Pm$_4$HgS$_2$ [R$\bar{3}$m] / r2SCAN+rVV10 (remark: 4f levels left out) / theoretical bandgap energy 0.00 eV
magnesium dodecaboride [Fm$\bar{3}$m] / hybrid DFT (HSE06) / theoretical bandgap energy 1.05 eV
Ge$_2$Te$_3$ [P$\bar{3}$1m] / hybrid DFT (HSE06) / theoretical bandgap energy 0.00 eV
La$_2$W$_2$N$_5$H [Amm2] / DFT (r2SCAN) / theoretical bandgap energy 0.00 eV
AlSnF$_5$ [Immm] / hybrid DFT (HSE06) / theoretical bandgap energy 4.91 eV
LiHfS$_2$ [R3m] / DFT (r2SCAN) / theoretical bandgap energy 0.00 eV
BeCdSi$_2$P$_4$ [I$\bar{4}$] / r2SCANh / theoretical bandgap energy 2.12 eV
CsCuScS3 [Cmcm] / hybrid DFT (HSE06) / theoretical bandgap energy 0.21 eV
Mn$_2$Sn$_3$O$_8$ [P6$_3$mc] / r2SCAN+U / theoretical bandgap energy 0.89 eV
Y$_2$BiO$_2$ [I4/mmm] / DFT (r2SCAN) / theoretical bandgap energy 0.00 eV; vs experiment: band gap 0 eV (a metal, no gap)
Fe$_3$Ni$_2$ [I4/mmm] / DFT (r2SCAN) / theoretical bandgap energy 0.00 eV
B$_2$AsP [P$\bar{4}$m2] / hybrid DFT (HSE06) / theoretical bandgap energy 1.79 eV
KAsO3 [P212121] / HSE06+D3 / theoretical bandgap energy 5.54 eV
Th3OsTe2 [C2/m] / hybrid DFT (HSE06) / theoretical bandgap energy 0.00 eV
magnesium tetraboride [Pnma] / DD-r2SCANH / theoretical bandgap energy 0.76 eV
CuCd$_2$AlSe$_2$S$_2$ [Cm] / hybrid DFT (HSE06) / theoretical bandgap energy 1.54 eV
Mg$_2$Ge$_3$O$_8$ [P4$_3$32] / hybrid DFT (HSE06) / theoretical bandgap energy 5.41 eV
MnSn$_2$O$_6$ [Pbcn] / hybrid DFT (HSE06) / theoretical bandgap energy 3.16 eV
In$_5$Te$_6$ [C2/m] / r2SCAN+rVV10 / theoretical bandgap energy 0.00 eV
CuInSiSe$_4$ [I$\bar{4}$] / DD-r2SCANH with spin-orbit coupling / theoretical bandgap energy 2.25 eV
CoPtF$_6$ [R$\bar{3}$] / hybrid DFT (HSE06) / theoretical bandgap energy 3.19 eV
Mg2ZnTe3 [Cc] / DFT (r2SCAN) / theoretical bandgap energy 2.59 eV
Zn$_2$VN$_3$ [Cmc2$_1$] / DFT (r2SCAN) / theoretical bandgap energy 1.46 eV; vs experiment: Zn2VN3 (alloy, P63mc): band gap 2.15 eV (film, optical transmittance edge)
Au$_2$O(SeO$_3$)$_2$ [Pba2] / r2SCAN+rVV10 / theoretical bandgap energy 1.69 eV